Computed values

According to GW (G0W0 from PBEsol), GaBO2S [No. 46] (strained +3.6% in shear between [010] and [001]) has a calculated lowest direct bandgap of 3.859 eV.

At the DFT-PBE level, MgLaLuO4 [I4mm] shows a calculated lowest direct bandgap of 3.061 eV.

At the HSE03 level, BaSr2Sn3O6 [C2] (-1.2% biaxial strain in the (001) plane) shows a calculated lowest direct bandgap of 0.556 eV.

According to DFT-PBE, GeHf5N8 [No. 82] has a calculated lowest direct bandgap of 1.994 eV.

At the r2SCANh level, HfSnO4 [No. 113] shows a calculated lowest direct bandgap of 4.215 eV.

According to HSE06@PBE, Zn6S2Se3Te [No. 156] has a calculated lowest direct bandgap of 1.173 eV.

According to HSE06@PBE, cubic CsSnI3 [Pm-3m] has a calculated lowest direct bandgap of 0.621 eV.

According to DFT (LDA), GeSi2N4 [No. 160] (at a pressure of 16 GPa) has a calculated lowest direct bandgap of 2.791 eV.

According to PBE+D3, Al4Sb3As [No. 38] has a calculated lowest direct bandgap of 0.468 eV.

According to HSE06@PBE, α-WSnO4 has a calculated lowest direct bandgap of 2.215 eV. As measured, WSnO4 (β, P213) has an optical gap of 2.91 eV (powder, microcubes).

At the HSE06@PBE level, Bi2Se3 [No. 15] shows a calculated lowest direct bandgap of 1.230 eV. In the lab, Bi2Se3 (tetradymite, R-3m) shows a band gap of 0.27 eV (298 K).

At the DFT-PBEsol level, YLuAl2O6 [P-3m1] (+2% biaxial strain in the (10-10) plane) shows a calculated lowest direct bandgap of 3.727 eV.

According to DFT-HSE06, a sheet of GeSe (remark: doubtful: the k-points may have missed a band edge, or a crossing of bands) has a calculated lowest direct bandgap of 1.389 eV.

According to DFT-r2SCAN, BaSrZrSnO6 [F-43m] (-1.2% biaxial strain in the (001) plane) has a calculated lowest direct bandgap of 5.266 eV.

According to DFT-HSE06, ScN [P63/mmc] has a calculated lowest direct bandgap of 2.249 eV. In the lab, ScN (rock-salt, Fm-3m) shows a smallest direct gap of 2.1 eV.

At the HSE06@PBE level, HgCd3S2Se2 [No. 156] shows a calculated lowest direct bandgap of 1.125 eV.

According to HSEsol, a sheet of WSSe has a calculated lowest direct bandgap of 2.393 eV.

According to DFT-HSE06, SnSiC2 [No. 156] (-2.4% equibiaxial strain in (0001)) has a calculated lowest direct bandgap of 2.260 eV.

At the DFT-HSE06 level, c-BN shows a calculated lowest direct bandgap of 10.58 eV. As measured, BN (hexagonal (layered), P63/mmc) has a smallest direct gap of 6.42 eV (film, 300 K, photocurrent excitation spectroscopy).

According to DFT (LDA), In3AlN4 [No. 6] ([100] axis strained uniaxially by +1%) has a calculated lowest direct bandgap of 0.338 eV.

At the DFT-PBE level, GeSn2N4 [No. 6] (at a pressure of 2 GPa) shows a calculated lowest direct bandgap of 0.717 eV.

According to DFT-PBEsol, SiC [No. 38] has a calculated lowest direct bandgap of 0.224 eV. Experiment gives SiC (cubic, F-43m) a smallest direct gap of 6.0 eV (300 K).

At the DFT-HSE06 level, ScInN2 [No. 8] ([100] axis strained uniaxially by -3.6%) shows a calculated lowest direct bandgap of 2.182 eV.

At the GW (G0W0 from PBE) level, LiPSe2 [No. 9] (+2.4% (100) biaxial strain, out-of-plane dimension fixed) shows a calculated lowest direct bandgap of 1.966 eV.

According to mBJ, YLaAl2O6 [No. 164] has a calculated lowest direct bandgap of 5.148 eV.

According to GW (G0W0 from PBE), InAlN2 [No. 166] has a calculated lowest direct bandgap of 2.983 eV. In experiments on Al0.5In0.5N (alloy, wurtzite, P63mc), the optical gap is 2.56 eV (film, sputtered on sapphire, degenerate n-type 10^20-10^21 cm-3, Burstein-Moss shifted).

At the HSE03 level, MgB2TiO6 [No. 148] shows a calculated lowest direct bandgap of 4.435 eV.

According to WC, perovskite KMgF3 [No. 221] has a calculated lowest direct bandgap of 7.419 eV.

At the DFT (LDA) level, AlB2N3 [No. 167] shows a calculated lowest direct bandgap of 2.792 eV.

According to PW91, MgZnSiO4 [Imma] has a calculated lowest direct bandgap of 3.112 eV.

According to HSE06@PBE, ZrSi2O6 [No. 5] (uniaxial [100] strain of +2%, laterally clamped) has a calculated lowest direct bandgap of 7.021 eV.

According to GW (G0W0 from PBE), HfTiO4 [No. 115] has a calculated lowest direct bandgap of 4.029 eV.